Simulation summary

BNH5Cl in Cmc21, #36
functional: SevenNet-l3i5+D3(BJ) (machine-learned potential)
volume: 10 Å³/atom
experiment: volume = 10.29 Å³/atom (150 K, diffraction)

WCoSi in F-43m
functional: SevenNet-l3i5 (machine-learned potential)
volume: 14 Å³/atom